InGa6Sb7 [No. 160]
functional: DFT-PBEsol
shear modulus (VRH average): 27.95 GPa
Young's modulus (Voigt–Reuss–Hill average): 70.61 GPa
elastic tensor component C11: 90.18 GPa
elastic tensor component C12: 30.95 GPa
elastic tensor component C13: 26.80 GPa
elastic tensor component C33: 97.89 GPa

In6P3AsSb2 [No. 156], -1.5% uniaxial strain along [1-100]
functional: DFT-HSE06
calculated E_gap: 0.00 eV

MoP [P-6m2]
functional: rMS-RPBEl
mean density of states in a window of roughly ±0.4 eV centred on E_F: 0.395 states/eV per atom

Cs3RbN6I2 [No. 75]
functional: DFT-PBEsol
ε(0): 6.9

RuCoAl [No. 63]
functional: DFT-HSE06
polycrystalline longitudinal elastic wave velocity v_l: 6.290 km s⁻¹
speed of sound (shear waves, polycrystal): 3.535 km s⁻¹
θ_D from elastic constants: 495.1 K

Ag2CuAuGa8 [No. 139]
functional: DFT-r2SCAN
density ρ: 7.823 g/cm³
mean nearest-neighbour distance: 2.534 Å
a: 5.956 Å
lattice constant c: 12.37 Å
mean bond length at the Cu site for 8-fold coordination: 2.494 Å
mean bond length at the Au site for 8-fold coordination: 2.642 Å

Cs3K2AuSb2 [R-3m], +1.2% biaxial strain in the (0001) plane
functional: optB88-vdW
strain energy: 1.532 meV/atom
average of the two in-plane principal stresses (tension taken as positive): 0.473 GPa

CsRb4ICl4 [No. 44]
functional: DFT-HSE06
density ρ: 2.990 g/cm³
mean nearest-neighbour distance: 3.368 Å
a: 4.854 Å
b: 6.969 Å
lattice constant c: 24.41 Å
mean bond length at the I site for 6-fold coordination: 3.579 Å

TiCu2 [Cmcm]
functional: r2SCAN+SOC
calculated E_gap: 0.00 eV

LiIn2NbO6 [R3]
functional: DD-r2SCANH
calculated E_gap: 5.45 eV

CuInW2O8 [No. 15]
functional: DFT-HSE06
a: 9.699 Å
b: 11.80 Å
lattice constant c: 4.966 Å
density ρ: 7.880 g/cm³
mean nearest-neighbour distance: 1.875 Å
lattice angle β of the conventional cell: 91.12 °
measured: a = 9.658, b = 11.65, c = 4.986 Å (X-ray diffraction, on the paper's own axes)

Sc2Al3 [No. 83]
functional: rSCAN
E_form: -0.48 eV/atom

NaRhS2 [No. 164], +1% uniaxial strain along [11-20]
functional: DFT-PBEsol
remark: without LO-TO splitting
highest optical phonon frequency at Γ: 327 cm⁻¹

ScTaAl4 [No. 216]
functional: SCAN
mean density of states in a window of roughly ±0.2 eV centred on E_F: 0.250 states/eV per atom

AgZnBi [No. 12]
functional: r2SCAN+SOC
volume per atom: 23.2 A^3/atom

InAlTe3 [No. 11], on the lattice of BiAlTe3
functional: SCAN
calculated minimum direct band gap: 0.862 eV